## GdNbO4 in C2/c
r²SCAN results
compression modulus: 143 GPa
measured: bulk modulus = 164 GPa (powder, high-pressure X-ray diffraction)

## Ca3Gd10Zr3S24 in P2/m
r²SCAN results
remark: the magnetic order is undecided
site magnetic moment (max.): 6.95 μ_B
saturation magnetisation μ_0M_s: 0.00 T
energy gain of the FM state over the most stable alternative spin configuration: -2 meV per magnetic atom

## Y8C3 in R-3m
r2SCAN+D4 results
average volume per atom: 25.0 A^3/atom

## MgMnN2 in Pnma
r²SCAN results
crystal density: 4.14 g/cc
atomisation energy per atom: 4.27 eV atom⁻¹

## RbHf7N8 in R-3m
r²SCAN results
net spin moment: 0.00 μ_B/atom

## CaMnSiO5 in C2/c
PBE0 results
average volume per atom: 10.8 A^3/atom

## CoNi23Ga12Sb12 in C2/m
r2SCAN+rVV10 results
remark: the magnetic order is undecided
net spin moment: 0.01 μ_B/atom

## Nb3C2As(0001) in P63/mmc
r²SCAN results
remark: on (0001), O next to Nb, H to As
kinetic barrier to dissociation of surface-bound H2O with the r2SCAN meta-GGA: 0.91 eV
transition-state energy ETS for dissociative adsorption of H2O (r²SCAN): -0.53 eV

## Li7Ti4O12 in P2/m
r2SCAN+U results
remark: the magnetic order is undecided
site magnetic moment (max.): 0.10 μ_B
saturation magnetisation μ_0M_s: 0.05 T
unsigned degree of spin polarisation at EF: 73 %
energy gain of the FM state over the most stable alternative spin configuration: 1 meV per magnetic atom

## Cu2BeSiSe2S2 in C2, (20-1) surface
the study of adsorption in HSE06+D4 (starting from r2SCAN's structures) results
energy of adsorption of CO from the D4-corrected HSE06 hybrid functional: -0.99 eV

## RhIrP in Pnma
r²SCAN results
average volume per atom: 13.6 A^3/atom

## RbGa4O(OH)3F8 in Cm
r²SCAN results
E_f: -2.32 eV atom⁻¹